Calculated properties

crystal & symmetry & case & method & remark & result & experimental value \\
\hline
monoclinic HfO$_2$(001) surface & - & film thickness 5.2 Å & GGA-PBE & - & ionisation energy 7.19 eV & - \\
InGaAlAs$_3$(11$\bar{2}$0) surface & #156 & film thickness 10.3 Å & revPBE & - & electron affinity (EA) 3.82 eV & - \\
Sc$_2$GaAlSe$_6$ & #146 & - & PET-OMAD-S (machine-learned potential) & - & second-order elastic constant C$_{44}$ 26.58 GPa; highest Γ-point phonon frequency of the simulation cell 294.6 cm^-1; isotropic Poisson ratio (VRH) 0.331; polycrystalline P-wave velocity 4.678 km s⁻¹; S-wave velocity of the polycrystalline material 2.350 km s⁻¹; Debye temperature derived from elastic moduli 279.0 K & - \\
tetragonal WSi$_2$(110) surface & #139 & film thickness 20.4 Å & GGA-PBE & doubtful: it includes the strain energy of another functional's geometry & γ$_{surf}$ 2.32 J/m^2 & - \\
LaAlO$_3$ & #140 & germanium substitutional on aluminum (Ge$_\text{Al}$), 1 out of 8 & revPBE & doubtful: it includes the strain energy of another functional's geometry & substitutional energy 6.70 eV & - \\
Ba$_2$ZrSnO$_6$ & #123 & - & r²SCANh & - & theoretical bandgap energy 3.95 eV & BaZr0.5Sn0.5O3 (alloy, Pm-3m): band gap = 4.2 eV (UV-vis diffuse reflectance at room temperature) \\
AlAsN2O & Cc & Hg substituting for Al, 1 in 6 & PBE+D3(BJ) & - & net magnetic moment of the simulation cell (spin only) 1 Bohr magnetons; largest atomic spin magnetic moment 0.402 Bohr magnetons & - \\
CuNiS2 & P3m1 & Zn substituting for Ni (site 3 of 3), 1 in 9 & r²SCAN & - & electronic density of states near the Fermi level (within about 0.4 eV) 0.451 states/eV per atom & - \\
1T-HfS2 & P-3m1 & sheet, 4 layers & optB88-vdW & - & ionisation energy 6.71 eV & - \\
Hg$_2$PI & #160 & - & vdW-DF-cx & - & volume per atom 31.4 Å³ per atom & - \\
GaBSb$_2$ & #156 & neutral gallium vacancy (V$_\text{Ga}$) (site 2 of 2), 32-atom supercell & GGA-PBE & - & electronic density of states near the Fermi level (within about 0.4 eV) 0.158 states/eV per atom & - \\
MgZnO2 & Pmc21 & (010) surface, 11.2 Å film & r²SCAN+rVV10 & - & theoretical bandgap energy 2.15 eV & Mg0.5Zn0.5O (alloy): band gap = 4.5 eV (film, metastable solid solution) \\